In experiments on MoPt2Si3 (Pmc21), a = 3.484, b = 9.151, c = 5.482 Å (293 K, diffraction, on the paper's own axes). Calculations on MoPt2Si3 [Pmc21] with GGA-PBEsol yield an a-axis lattice constant of 3.487 Å, a lattice parameter b of 9.137 Å, a c-axis lattice parameter of 5.463 Å, a density of 10.88 g/cm³, an average nearest-neighbour interatomic distance of 2.432 Å and a minimum first-shell distance around Mo of 2.517 Å.
With GGA-PBEsol, we obtain for KLiBi2O6 [R32] (-3% uniaxial strain along [1-100]) an a-axis lattice constant of 5.627 Å, a c-axis lattice parameter of 14.41 Å, a density of 6.933 g/cm³, an average nearest-neighbour interatomic distance of 2.127 Å, a minimum first-shell distance around Bi of 2.073 Å and a longest Bi bond length in the first coordination shell of 2.156 Å.
Calculations on Ba4CaZr5O15 [Cmmm, no. 65] with GGA-PBE yield an a-axis lattice constant of 5.959 Å, a lattice parameter b of 29.72 Å, a c-axis lattice parameter of 4.210 Å, a density of 5.726 g/cm³ and an average nearest-neighbour interatomic distance of 2.267 Å.
With GGA-PBEsol, we obtain for AuAg2In2 [Aea2, no. 41] an a-axis lattice constant of 7.449 Å, a lattice parameter b of 5.775 Å, a c-axis lattice parameter of 9.574 Å, a density of 10.36 g/cm³ and an average nearest-neighbour interatomic distance of 2.746 Å.
Experiment gives Y2CuO4 (I4/mmm) a = 3.86, c = 11.72 Å (powder, X-ray diffraction). With GGA-PBEsol, we obtain for Y2CuO4 [I4/mmm] an a-axis lattice constant of 3.825 Å, a c-axis lattice parameter of 11.55 Å, a density of 5.999 g/cm³, an average nearest-neighbour interatomic distance of 2.092 Å, a minimum first-shell distance around Cu of 1.913 Å and a longest Cu bond length in the first coordination shell of 1.913 Å.
With r²SCAN, we obtain for Pb2Sn2Se3S [I4/mmm] an a-axis lattice constant of 6.051 Å, a c-axis lattice parameter of 12.12 Å, a density of 6.889 g/cm³, an average nearest-neighbour interatomic distance of 2.997 Å, a minimum first-shell distance around S of 2.949 Å and a longest S bond length in the first coordination shell of 3.025 Å.
Calculations on VTaO4 [I-4m2] (spins alternating (110) planes) with GGA-PBEsol yield an a-axis lattice constant of 3.902 Å, a c-axis lattice parameter of 9.303 Å, a density of 6.937 g/cm³ and an average nearest-neighbour interatomic distance of 1.975 Å.
Calculations on Nb3N5 [Cmcm, no. 63] (+1.2% uniaxial strain along [100]) with GGA-PBE yield an a-axis lattice constant of 3.934 Å, a lattice parameter b of 10.27 Å, a c-axis lattice parameter of 10.30 Å, a density of 5.566 g/cm³, an average nearest-neighbour interatomic distance of 1.997 Å and a minimum first-shell distance around N of 1.936 Å.
In experiments on unstrained LiAlO2 (P41212), a = 5.168, c = 6.256 Å (single crystal, 298 K, single-crystal neutron diffraction). In experiments on unstrained LiAlO2 (γ, P41212), the density is 2.55 g/cm³. With GGA-PBEsol, we obtain for LiAlO2 [P41212] (-1.6% biaxial strain in the (001) plane) an a-axis lattice constant of 5.091 Å, a c-axis lattice parameter of 6.354 Å, a density of 2.659 g/cm³, an average nearest-neighbour interatomic distance of 1.803 Å, a minimum first-shell distance around Li of 1.937 Å and a longest Li bond length in the first coordination shell of 2.028 Å.
When VO2 (P42/mnm) is measured, a = 4.555, c = 2.851 Å (rutile, metallic phase, above transition temperature) and the density is 4.65 g/cm³ (tetragonal, theoretical density). With LDA, we obtain for rutile VO2 [P42/mnm, no. 136] an a-axis lattice constant of 4.534 Å, a c-axis lattice parameter of 2.722 Å, a density of 4.921 g/cm³ and an average nearest-neighbour interatomic distance of 1.884 Å.
In experiments on NiSi (Pnma), a = 5.175, b = 3.332, c = 5.609 Å (diffraction, on the paper's own axes). In experiments on unstrained NiSi (B31 (MnP type), Pnma), the density is 5.86 g/cm³. Calculations on orthorhombic NiSi [Pnma, no. 62] (-1.6% biaxial strain in the (001) plane) with GGA-PBEsol yield an a-axis lattice constant of 5.035 Å, a lattice parameter b of 3.299 Å, a c-axis lattice parameter of 5.607 Å, a density of 6.189 g/cm³, an average nearest-neighbour interatomic distance of 2.253 Å and a minimum first-shell distance around Si of 2.253 Å.
With GGA-PBEsol, we obtain for Co3NiSi8 [Pmmm, no. 47] (+1% biaxial strain in the (001) plane) an a-axis lattice constant of 3.799 Å, a lattice parameter b of 5.377 Å, a c-axis lattice parameter of 7.469 Å, a density of 5.008 g/cm³, an average nearest-neighbour interatomic distance of 2.298 Å and a minimum first-shell distance around Ni of 2.329 Å.
With r²SCAN, we obtain for GeSb2Se2Te2 [Imm2, no. 44] (at 2 GPa) an a-axis lattice constant of 5.733 Å, a lattice parameter b of 5.949 Å, a c-axis lattice parameter of 11.75 Å, a density of 6.042 g/cm³ and an average nearest-neighbour interatomic distance of 2.686 Å.
With GGA-PBEsol, we obtain for a nanosheet of WTe2 an a-axis lattice constant of 3.445 Å, a lattice parameter b of 6.245 Å, an average nearest-neighbour interatomic distance of 2.741 Å and a z_max − z_min of the atomic positions of 4.193 Å.
With GGA-PBEsol, we obtain for Ru4Ir3 [P3m1, no. 156] (-1.5% uniaxial strain along [11-20]) an a-axis lattice constant of 2.706 Å, a c-axis lattice parameter of 30.21 Å, a density of 17.18 g/cm³, an average nearest-neighbour interatomic distance of 2.629 Å, a minimum first-shell distance around Ir of 2.641 Å and a longest Ir bond length in the first coordination shell of 2.732 Å.
With GGA-PBEsol, we obtain for GaAlO3 [Cm] (+2.25% biaxial strain in the (001) plane) an a-axis lattice constant of 12.31 Å, a lattice parameter b of 3.051 Å, a c-axis lattice parameter of 5.677 Å, a density of 4.652 g/cm³, an average nearest-neighbour interatomic distance of 1.839 Å and a minimum first-shell distance around Al of 1.780 Å.
Calculations on Ba2CuWO6 [I4/mmm, no. 139] with GGA-PBEsol yield an a-axis lattice constant of 5.740 Å, a c-axis lattice parameter of 8.019 Å, a density of 7.768 g/cm³ and an average nearest-neighbour interatomic distance of 2.131 Å.
With GGA-PBEsol, we obtain for MgFeF4 [Cmmm, no. 65] (-0.75% uniaxial strain along [001]) an a-axis lattice constant of 6.706 Å, a lattice parameter b of 6.862 Å, a c-axis lattice parameter of 3.003 Å, a density of 3.752 g/cm³, an average nearest-neighbour interatomic distance of 1.997 Å and a minimum first-shell distance around Fe of 2.045 Å.
Calculations on W2MoSi6 [C222, no. 21] (+2% biaxial strain in the (001) plane) with GGA-PBE yield an a-axis lattice constant of 4.705 Å, a lattice parameter b of 8.158 Å, a c-axis lattice parameter of 6.549 Å, a density of 8.351 g/cm³, an average nearest-neighbour interatomic distance of 2.562 Å and a minimum first-shell distance around W of 2.579 Å.
With PBE+U, we obtain for Cs3FeO3 [P21/c, no. 14] an a-axis lattice constant of 7.460 Å, a lattice parameter b of 12.33 Å, a c-axis lattice parameter of 7.955 Å and a β (conventional cell) of 106.1 deg.
With PBE+D3(BJ), we obtain for W3MoSe8 [Imm2] an a-axis lattice constant of 3.280 Å, a lattice parameter b of 25.54 Å, a c-axis lattice parameter of 5.682 Å, a density of 8.924 g/cm³, an average nearest-neighbour interatomic distance of 2.533 Å and a minimum first-shell distance around Mo of 2.530 Å.
With rev-vdW-DF2, we obtain for Ge2SbGaTe5 [P3m1] (-1% biaxial strain in the (0001) plane) an a-axis lattice constant of 4.152 Å, a c-axis lattice parameter of 16.90 Å, a density of 6.414 g/cm³, an average nearest-neighbour interatomic distance of 2.916 Å, a minimum first-shell distance around Sb of 2.994 Å and a longest Sb bond length in the first coordination shell of 3.178 Å.
With GGA-PBE, we obtain for Mn23B3C3 [R3m, no. 160] an a-axis lattice constant of 7.379 Å and a c-axis lattice parameter of 18.07 Å.
Calculations on Zn2SSe [P63mc] with GGA-PBE yield an a-axis lattice constant of 3.950 Å, a c-axis lattice parameter of 12.95 Å, a density of 4.591 g/cm³, an average nearest-neighbour interatomic distance of 2.388 Å, a minimum first-shell distance around S of 2.354 Å and a longest S bond length in the first coordination shell of 2.396 Å.
Calculations on Pb3S2Se [P-3m1] with r²SCAN yield an a-axis lattice constant of 4.272 Å, a c-axis lattice parameter of 10.46 Å, a density of 7.678 g/cm³ and an average nearest-neighbour interatomic distance of 3.008 Å.
When VNi2 (Immm) is measured, a = 2.559, b = 3.549, c = 7.641 Å (diffraction, on the paper's own axes). Calculations on Pt2Mo-type VNi2 (-2% uniaxial strain along [010]) with GGA-PBEsol yield an a-axis lattice constant of 2.519 Å, a lattice parameter b of 3.452 Å, a c-axis lattice parameter of 7.557 Å, a density of 8.509 g/cm³, an average nearest-neighbour interatomic distance of 2.478 Å and a minimum first-shell distance around Ni of 2.476 Å.
With GGA-PBE, we obtain for Ga5AlP6 [P3m1] (-1% uniaxial strain along [1-100]) an a-axis lattice constant of 3.855 Å, a c-axis lattice parameter of 19.20 Å, a density of 3.748 g/cm³, an average nearest-neighbour interatomic distance of 2.370 Å, a minimum first-shell distance around P of 2.368 Å and a longest P bond length in the first coordination shell of 2.392 Å.
When V2O5 (alpha, orthorhombic layered, Pmmn) is measured, a = 11.512, b = 4.371, c = 3.564 Å (Pmnm setting, X-ray diffraction, on the paper's own axes). When V2O5 (rhombic, Pmmn) at ambient pressure is measured, the density is 3.357 g/cm³ (291 K). Calculations on α-V2O5 (at 1 GPa) with PBE+D3(BJ) yield an a-axis lattice constant of 3.546 Å, a lattice parameter b of 11.65 Å, a density of 3.430 g/cm³, an average nearest-neighbour interatomic distance of 1.701 Å, a minimum first-shell distance around O of 1.595 Å and a longest O bond length in the first coordination shell of 2.051 Å.
As measured, unstrained VSe2 (CdI2 type, P-3m1) has a = 3.36 Å. With PBE+D3(BJ), we obtain for VSe2 [P-3m1, no. 164] (+0.75% biaxial strain in the (0001) plane) an a-axis lattice constant of 3.318 Å, a c-axis lattice parameter of 5.957 Å, a density of 6.109 g/cm³, an average nearest-neighbour interatomic distance of 2.473 Å, a minimum first-shell distance around Se of 2.473 Å and a longest Se bond length in the first coordination shell of 2.473 Å.
Calculations on NaMn2TlF7 [Imm2, no. 44] with PBE+U yield an a-axis lattice constant of 7.584 Å, a lattice parameter b of 11.06 Å and a c-axis lattice parameter of 7.952 Å.
Measurements on unstrained FeSi (B20, P213) find a = 4.49 Å (powder, mechanically alloyed, formed alongside B2 Fe(Al,Si)). Measurements on unstrained FeSi (cubic, P213) find a density of 6.21 g/cm³. Calculations on naquite (FeSi) (+0.8% uniaxial strain along [111]) with GGA-PBEsol yield an a-axis lattice constant of 4.413 Å, a density of 6.489 g/cm³, an average nearest-neighbour interatomic distance of 2.263 Å, a minimum first-shell distance around Fe of 2.260 Å, a longest Fe bond length in the first coordination shell of 2.721 Å and an avg. transverse strain εT of -0.175 %.
Calculations on Co2Hg3Cd [Cmmm] with GGA-PBE yield an a-axis lattice constant of 9.234 Å, a lattice parameter b of 9.243 Å and a c-axis lattice parameter of 2.863 Å.